Simulation summary

cubic BaSrAuP in F-43m by hybrid DFT (HSE06) -> lowest zone-center optical phonon frequency (negative if imaginary) 68.23 cm^-1
orthorhombic B3NP2 in Imm2, +3.6% uniaxial strain along [001] by DFT (r2SCAN) -> lowest zone-center optical phonon frequency (negative if imaginary) 308.2 cm^-1, isotropic average of the lattice thermal conductivity tensor at 300 K 80.58 W m⁻¹ K⁻¹, isotopically pure lattice thermal conductivity κ_pure at 300 K, averaged over x, y and z 84.38 W m⁻¹ K⁻¹
orthorhombic MoNi3 in Pmmm by hybrid DFT (HSE06) -> lowest zone-center optical phonon frequency (negative if imaginary) 119.9 cm^-1
orthorhombic NiAsTe in Pmn21 by DFT (PBEsol) -> lowest zone-center optical phonon frequency (negative if imaginary) 89.07 cm^-1
FrKI2 in R-3m by PET-MAD-S 1.6 (machine-learned potential) -> lowest zone-center optical phonon frequency (negative if imaginary) 32.65 cm^-1
GaIn2BAs4 in P3m1 by DFT (r2SCAN) -> lowest zone-center optical phonon frequency (negative if imaginary) 36.05 cm^-1
In4GaP4Sb in Imm2 by DFT (PBEsol) -> lowest zone-center optical phonon frequency (negative if imaginary) 33.90 cm^-1
rocksalt InN in Fm-3m, +1% uniaxial strain along [111], other dimensions held by DFT-LDA -> lowest zone-center optical phonon frequency (negative if imaginary) 278.0 cm^-1
triclinic CuAgIn2Se2Te2 in P1 by DFT (r2SCAN) -> lowest zone-center optical phonon frequency (negative if imaginary) 39.84 cm^-1
rhombohedral Cd2BiSbO6 in R-3 by SevenNet-0 (machine-learned potential) -> lowest zone-center optical phonon frequency (negative if imaginary) 53.17 cm^-1
triclinic PdSe2Br6 in P-1, at 4 GPa by rev-vdW-DF2 -> lowest zone-center optical phonon frequency (negative if imaginary) 45.78 cm^-1
trigonal Sc3Pt2 in P-3m1 by DFT (PBEsol) -> lowest zone-center optical phonon frequency (negative if imaginary) 95.09 cm^-1, phonon-limited basal-plane resistivity at 300 K 18.40 micro-ohm cm, phonon contribution to the c-axis resistivity at 300 K 14.86 micro-ohm cm, λ 0.213, electronic MFP λe (T = 300 K) 10.25 nm
orthorhombic Mg3CdO4 in Pmm2 by MACE-MPA-0 (machine-learned potential) -> lowest zone-center optical phonon frequency (negative if imaginary) 64.01 cm^-1
monoclinic Nb2AsP in Pc, +3.6% shear strain between [100] and [010] by DFT (PBEsol) -> lowest zone-center optical phonon frequency (negative if imaginary) 136.8 cm^-1
trigonal NaRhTe2 in P-3m1 by DFT (PBEsol) (remark: doubtful) -> lowest zone-center optical phonon frequency (negative if imaginary) 126.8 cm^-1
tetragonal SiGeO4 in I-4m2 by DFT (PBEsol) -> lowest zone-center optical phonon frequency (negative if imaginary) 256.9 cm^-1, isotropic average of the lattice thermal conductivity tensor at 300 K 33.33 W m⁻¹ K⁻¹, κ_lat ⊥ c at 300 K 34.03 W m⁻¹ K⁻¹, lattice thermal conductivity κL along c at 300 K 31.92 W m⁻¹ K⁻¹, isotopically pure lattice thermal conductivity κ_pure at 300 K, averaged over x, y and z 34.16 W m⁻¹ K⁻¹
inverse perovskite Sc3InN by DFT-LDA -> lowest zone-center optical phonon frequency (negative if imaginary) 155.3 cm^-1
monoclinic InAl4As2Sb3 in Cm, -1% uniaxial strain along [010] by hybrid DFT (HSE06) -> lowest zone-center optical phonon frequency (negative if imaginary) 45.97 cm^-1
cubic Eu2FeH6 in Fm-3m, -1% biaxial strain in the (001) plane by N12 -> lowest zone-center optical phonon frequency (negative if imaginary) 111.4 cm^-1
rhombohedral HfSn2S6 in R-3, at 1.5 GPa by rVV10 -> lowest zone-center optical phonon frequency (negative if imaginary) 15.20 cm^-1
monoclinic Ca2ICl3 in Cm by rVV10 -> lowest zone-center optical phonon frequency (negative if imaginary) 23.16 cm^-1
rhombohedral Cu3Ni in R-3m by DFT (r2SCAN) -> lowest zone-center optical phonon frequency (negative if imaginary) 24.35 cm^-1
cubic ZrTaV4 in F-43m by DFT (PBEsol) -> lowest zone-center optical phonon frequency (negative if imaginary) 147.4 cm^-1
tetragonal Sc2HfAlN in P4/mmm by MACE-MPA-0 (machine-learned potential) -> lowest zone-center optical phonon frequency (negative if imaginary) 135.7 cm^-1
orthorhombic Na2ZnSiS2Se2 in Fmm2, +2.4% biaxial strain in the (010) plane, other dimensions held by DFT (PBEsol) -> lowest zone-center optical phonon frequency (negative if imaginary) 64.05 cm^-1, mean clamped-ion dielectric constant 4.777, orientationally averaged refractive index in the long-wavelength limit 2.186
wurtzite AlAs in P63mc by DFT (PBEsol) -> lowest zone-center optical phonon frequency (negative if imaginary) 67.03 cm^-1, isotropic average of the lattice thermal conductivity tensor at 300 K 59.83 W m⁻¹ K⁻¹, κ_lat ⊥ c at 300 K 59.71 W m⁻¹ K⁻¹, lattice thermal conductivity κL along c at 300 K 60.08 W m⁻¹ K⁻¹, isotopically pure lattice thermal conductivity κ_pure at 300 K, averaged over x, y and z 59.83 W m⁻¹ K⁻¹ [measured: AlAs (F-43m): thermal conductivity = 0.8 W/(cm K) (300 K), thermal conductivity = 98 W/(m K) (300 K); AlAs (sphalerite, F-43m): thermal conductivity = 84 W/(m K) (300 K)]
hexagonal BiSeBr in P63mc, +0.75% biaxial strain in the (0001) plane by DFT-LDA -> lowest zone-center optical phonon frequency (negative if imaginary) 22.52 cm^-1
cubic TaPtGa in F-43m by DFT-LDA -> lowest zone-center optical phonon frequency (negative if imaginary) 177.8 cm^-1
wurtzite CdTe by DFT (r2SCAN) -> lowest zone-center optical phonon frequency (negative if imaginary) 28.34 cm^-1
Sc4GaAlN6 in Amm2 by PET-OMat-S (machine-learned potential) -> lowest zone-center optical phonon frequency (negative if imaginary) -74.05 cm^-1
TiRhAl2 in I4/mmm, at 4.5 GPa by MACE-MPA-0 (machine-learned potential) (remark: doubtful) -> lowest zone-center optical phonon frequency (negative if imaginary) 128.8 cm^-1
Ge2Te3 in R-3m by rVV10 -> lowest zone-center optical phonon frequency (negative if imaginary) 48.76 cm^-1